DFT results

When Nb5Ru (P4/mmm) is calculated with GGA-PBEsol, the volume is 16.8 Å³ per atom. We ran r²SCAN on Cd2OS (I-42d, #122) and found that its volume is 20.5 Å³ per atom. When Ca3MgS4 (Cmmm) is calculated with MACE-MPA-0 (machine-learned potential), the volume is 22.0 Å³ per atom. We ran GGA-PBEsol on cassiterite (O2Sn) and found that its volume is 12.2 Å³ per atom. Experimentally, it has a volume of 11.91 Å³/atom (diffraction). When Cu2CdGeSTe3 (Cm) is calculated with PET-MAD-S 1.6 (machine-learned potential), the volume is 26.2 Å³ per atom. When CNb2Sn (Cmcm, #63) is calculated with HSE, the volume is 15.7 Å³ per atom. We ran HSE on Mn3B4 (C2/m) (remark: doubtful) and found that its volume is 8.6 Å³ per atom. When Mn3B4 (Immm) is measured, the volume is 8.24 Å³/atom (diffraction). When Sc10Sb5As3Se2 (Pm) is calculated with HSE, the volume is 22.8 Å³ per atom. We ran PET-OMAD-S (machine-learned potential) on CuInSn (F-43m, #216) and found that its volume is 21.0 Å³ per atom. We ran GGA-PBEsol on LaPTe (Pnma) and found that its volume is 26.2 Å³ per atom. We ran MACE-MPA-0 (machine-learned potential) on HfIn2Rh3 (Cmmm, #65) (remark: doubtful: it relaxed to a cell whose proportions differ from the given one's by over 8%) and found that its volume is 17.0 Å³ per atom. When CrLa2O6 (C2/c, #15) is calculated with SevenNet-l3i5 (machine-learned potential), the volume is 14.5 Å³ per atom. In the lab, it shows a volume of 14.26 Å³/atom (diffraction). We ran r²SCAN on NbAg3 (Fm-3m) and found that its volume is 17.3 Å³ per atom. When Ag5Pt2 (C2/m, #12) is calculated with EAM (force field), the volume is 15.9 Å³ per atom. When Sc6SeTe2 (C2/m, #12) is calculated with GGA-PBEsol, the volume is 22.0 Å³ per atom. We ran GGA-PBEsol on Ir3Sn4 (R-3m, #166) and found that its volume is 20.1 Å³ per atom. We ran PET-MAD-S 1.6 (machine-learned potential) on AlMo2O8Tl (P-3m1, #164) and found that its volume is 16.4 Å³ per atom. When MnNiSn (P6_3/mmc, #194) is calculated with r²SCAN, the volume is 15.3 Å³ per atom. When Cu2GaIn3Te8 (F222, #22) is calculated with MACE-MPA-0 (machine-learned potential) (remark: doubtful: it relaxed to a cell whose proportions differ from the given one's by over 8%), the volume is 33.0 Å³ per atom. We ran vdW-DF3-opt2 on La4PdPtN4 (Cmmm) and found that its volume is 17.7 Å³ per atom. When SnGeSe4 (C2/c) is calculated with rVV10 (remark: doubtful: it relaxed to a cell whose proportions differ from the given one's by over 8%), the volume is 25.4 Å³ per atom. We ran CHGNet 0.3.0 (machine-learned potential) on Nb2IrAl3 (P63/mmc) and found that its volume is 15.7 Å³ per atom. We ran PET-OMat-S (machine-learned potential) on F6GaNi (R-3, #148) and found that its volume is 12.0 Å³ per atom. When AlLiSe2 (Pna2_1, #33) is calculated with GGA-PBEsol, the volume is 23.0 Å³ per atom.